DFT results

- Mg<sub>9</sub>In<sub>2</sub>Al in P4/mmm, neutral Mg antisite on the In site (Mg<sub>In</sub>), calculated in a cell of 48 atoms: r2SCAN meta-GGA density of states N(E) averaged over approximately E<sub>F</sub> ± 0.4 eV 0.379 states/eV per atom
- Au4InSb in P2/c: DFT-LDA density of states N(E) averaged over approximately E<sub>F</sub> ± 0.4 eV 0.359 states/eV per atom
- MnFeSi2 in Fm-3m, Re substituting for Mn, 1 in 8: r2SCAN-L density of states N(E) averaged over approximately E<sub>F</sub> ± 0.4 eV 0.731 states/eV per atom
- EuMg2Sb2 in P-3m1: SCAN+rVV10 density of states N(E) averaged over approximately E<sub>F</sub> ± 0.4 eV 1.248 states/eV per atom, electron spin polarization in an energy window around E<sub>F</sub> 99.29 %, highest spin moment of any atom 6.654 μB
- CaInGe in P6<sub>3</sub>/mmc, Ta at the Ca position (Ta<sub>Ca</sub>) (next to 6 Ge), x_Ta = 25%: GGA-PBEsol density of states N(E) averaged over approximately E<sub>F</sub> ± 0.4 eV 0.519 states/eV per atom
- HfWZn<sub>4</sub> in F-43m, neutral Hf antisite on the Zn site (Hf<sub>Zn</sub>), calculated in a cell of 24 atoms: GGA-PBEsol density of states N(E) averaged over approximately E<sub>F</sub> ± 0.4 eV 0.573 states/eV per atom
- WRuNi<sub>2</sub> in P4/mmm: N12 density of states N(E) averaged over approximately E<sub>F</sub> ± 0.4 eV 0.735 states/eV per atom
- Nb<sub>2</sub>MoAl<sub>9</sub> in C2/m: r2SCAN meta-GGA (remark: doubtful: a reported test of magnetic order or of stability may not show what is said of it) density of states N(E) averaged over approximately E<sub>F</sub> ± 0.4 eV 0.184 states/eV per atom, highest spin moment of any atom 0.505 μB
- D019 Fe<sub>3</sub>Ga: r2SCAN meta-GGA density of states N(E) averaged over approximately E<sub>F</sub> ± 0.4 eV 0.617 states/eV per atom, electron spin polarization in an energy window around E<sub>F</sub> -44.50 %, highest spin moment of any atom 2.634 μB [lab value: Fe3Ga (Fm-3m): ordered moment 1.7 μB (for Fe)]
- Zr<sub>2</sub>AlFe<sub>7</sub>Au<sub>2</sub> in P2<sub>1</sub>, dopant pair: middle: GGA-PBEsol density of states N(E) averaged over approximately E<sub>F</sub> ± 0.4 eV 0.862 states/eV per atom, electron spin polarization in an energy window around E<sub>F</sub> -29.03 %, net spin magnetization integrated over the cell 24.11 μB, highest spin moment of any atom 2.014 μB, defect pairing energy (negative when pairing is favourable) 0.010 eV
- RuCo<sub>2</sub>Ga<sub>4</sub> in I4/mmm: r2SCAN meta-GGA (remark: doubtful: two programs disagree under PBEsol) density of states N(E) averaged over approximately E<sub>F</sub> ± 0.4 eV 0.352 states/eV per atom, highest spin moment of any atom 0.570 μB
- Sr<sub>2</sub>Cu<sub>3</sub>Se<sub>2</sub>O<sub>2</sub> in I4/mmm, neutral interstitial Se (Se<sub>i</sub>), calculated in a cell of 36 atoms: r2SCAN+SOC (remark: doubtful: a missing or small moment may come from starting with too little spin, or none) density of states N(E) averaged over approximately E<sub>F</sub> ± 0.4 eV 0.313 states/eV per atom
- LaIrAl<sub>6</sub> in P4/mmm, neutral Ir vacancy (V<sub>Ir</sub>), calculated in a cell of 32 atoms: r2SCAN meta-GGA density of states N(E) averaged over approximately E<sub>F</sub> ± 0.4 eV 0.300 states/eV per atom
- CuAgHfP2 in Cm: AM05 density of states N(E) averaged over approximately E<sub>F</sub> ± 0.4 eV 0.143 states/eV per atom
- Pt4InP in P4/mmm, neutral P vacancy, 24-atom cell: LAK density of states N(E) averaged over approximately E<sub>F</sub> ± 0.4 eV 0.378 states/eV per atom
- V<sub>2</sub>Pd in Fd-3m: GGA-PBEsol (remark: doubtful: the average over energy may be far from the value at the Fermi level itself, and can even change the other way) density of states N(E) averaged over approximately E<sub>F</sub> ± 0.4 eV 0.955 states/eV per atom
- Hf<sub>2</sub>S in P-3m1: GGA-PBEsol density of states N(E) averaged over approximately E<sub>F</sub> ± 0.4 eV 0.337 states/eV per atom, Hill-averaged shear modulus G<sub>H</sub> 62.16 GPa, modulus of elasticity (Hill average) 163.1 GPa, single-crystal elastic constant C11 217.5 GPa, single-crystal elastic constant C12 92.61 GPa, single-crystal elastic constant C13 115.6 GPa
- Zr<sub>3</sub>NbAl<sub>12</sub> in P4mm, neutral Zr antisite on the Al site (Zr<sub>Al</sub>) (site 1 of 8), calculated in a cell of 64 atoms: r2SCAN+SOC density of states N(E) averaged over approximately E<sub>F</sub> ± 0.4 eV 0.304 states/eV per atom
- Zr<sub>4</sub>O in R-3, Cl at the O position (Cl<sub>O</sub>) (site 1 of 2), on 1 of 6 sublattice sites: GGA-PBEsol density of states N(E) averaged over approximately E<sub>F</sub> ± 0.4 eV 0.728 states/eV per atom
- TiAl3-type Pd3In in I4/mmm, Sb substituting for Pd (site 2 of 2), 4.17% Sb: GGA-PBEsol (remark: doubtful: the average over energy may be far from the value at the Fermi level itself, and can even change the other way) density of states N(E) averaged over approximately E<sub>F</sub> ± 0.4 eV 0.480 states/eV per atom
- TaSn<sub>2</sub>PtSe<sub>8</sub> in Pm, neutral Se vacancy (V<sub>Se</sub>) (site 2 of 8), calculated in a cell of 36 atoms: HISS (remark: doubtful: the average over energy may be far from the value at the Fermi level itself, and can even change the other way) density of states N(E) averaged over approximately E<sub>F</sub> ± 0.4 eV 0.131 states/eV per atom
- MnAu<sub>2</sub> in Pnma, neutral interstitial He (He<sub>i</sub>), calculated in a cell of 24 atoms: r2SCAN+rVV10 density of states N(E) averaged over approximately E<sub>F</sub> ± 0.4 eV 0.359 states/eV per atom, net spin magnetization integrated over the cell 0.026 μB, highest spin moment of any atom 4.356 μB
- AgCu<sub>3</sub>Zn<sub>4</sub> in P4/mmm, Au at the Cu position (Au<sub>Cu</sub>) (site 3 of 3), on 1 of 12 sublattice sites: GGA-PBEsol density of states N(E) averaged over approximately E<sub>F</sub> ± 0.4 eV 0.254 states/eV per atom
- Zr<sub>4</sub>AlN<sub>2</sub> in Cmcm, O at the N position (O<sub>N</sub>), on 1 of 8 sublattice sites: GGA-PBEsol (remark: doubtful: it relaxed to a cell whose proportions differ from the given one's by over 8%) density of states N(E) averaged over approximately E<sub>F</sub> ± 0.4 eV 0.427 states/eV per atom
- Pd<sub>2</sub>In<sub>3</sub> in P-3m1, Ti at the In position (Ti<sub>In</sub>) (11-fold site), x_Ti = 16.7%: r2SCAN meta-GGA density of states N(E) averaged over approximately E<sub>F</sub> ± 0.4 eV 0.391 states/eV per atom
- Mo<sub>2</sub>SiGe<sub>3</sub> in Cm: r2SCAN+SOC density of states N(E) averaged over approximately E<sub>F</sub> ± 0.4 eV 0.164 states/eV per atom
- Sn<sub>3</sub>Ge<sub>11</sub> in R3m: HISS density of states N(E) averaged over approximately E<sub>F</sub> ± 0.4 eV 0.022 states/eV per atom
- GaSn<sub>7</sub>Si<sub>6</sub>Ge<sub>10</sub> in P1, pair in the close arrangement: DFT-LDA (remark: doubtful) density of states N(E) averaged over approximately E<sub>F</sub> ± 0.4 eV 0.129 states/eV per atom
- Cu<sub>6</sub>As<sub>2</sub>PS<sub>7</sub> in P1, pair in the close arrangement: r2SCAN+SOC density of states N(E) averaged over approximately E<sub>F</sub> ± 0.4 eV 0.290 states/eV per atom
- Fe<sub>6</sub>Pt<sub>3</sub>PdNi<sub>2</sub> in P4/mmm, Co at the Fe position (Co<sub>Fe</sub>) (site 1 of 3), x_Co = 16.7%: GGA-PBEsol density of states N(E) averaged over approximately E<sub>F</sub> ± 0.4 eV 0.903 states/eV per atom, electron spin polarization in an energy window around E<sub>F</sub> -52.03 %, net spin magnetization integrated over the cell 18.43 μB, highest spin moment of any atom 2.885 μB
- Pd<sub>9</sub>CuBi<sub>2</sub> in P4/mmm: GGA-PBEsol density of states N(E) averaged over approximately E<sub>F</sub> ± 0.4 eV 0.677 states/eV per atom
- Ca<sub>2</sub>Rh<sub>3</sub>As in R-3m, Au at the Rh position (Au<sub>Rh</sub>), on 1 of 12 sublattice sites: GGA-PBEsol density of states N(E) averaged over approximately E<sub>F</sub> ± 0.4 eV 0.516 states/eV per atom